DFT results

With GGA-PBE, we obtain for a thin (001)-oriented layer of AlPd (ca. 7 Å thick, outermost aluminum exchanged for platinum) a work function of 4.89 eV.
With RPBE, we obtain for the (010) surface plane of orthorhombic ordered W0.5Mo0.5Si2 (No. 65) (3.9 Å thick) (remark: doubtful: it includes the strain energy of another functional's geometry) a surface energy of 2.22 J/m2.
As measured, ZnSnO3 (phase not stated) has a band gap of 3.5 eV (1e+20 carriers per cm³). With HSE06@PBE, we obtain for the (001) surface of ZnSnO3 (C2/m) (18.0 Å film) a calculated band gap of 2.71 eV.
In the lab, Ta3N5 (Cmcm) shows a volume of 12.82 Å³/atom (diffraction). Calculations on orthorhombic tantalum(V) nitride with GGA-PBEsol yield a volume of 12.7 Å³/atom.
Calculations on Al substituting for Sn in a sheet of SnGeS2 (12.5% Al) with GGA-PBE (remark: doubtful) yield a work function of 4.00 eV.
Calculations on a 2D sheet of molybdenum diselenide (MoSe2) (biaxial strain ε∥ = -1%) with GGA-PBE yield a lattice constant a of 3.284 Å and a height between the outermost atoms of 3.362 Å.
Calculations on a (110) film of GaSb (about 9 Å thick) with GGA-PBE yield an electron affinity of 4.01 eV.
Calculations on the (010) surface plane of orthorhombic MnNb (No. 65) (11.3 Å thick) with GGA-PBE yield a magnetic moment of 0.42 μB/atom.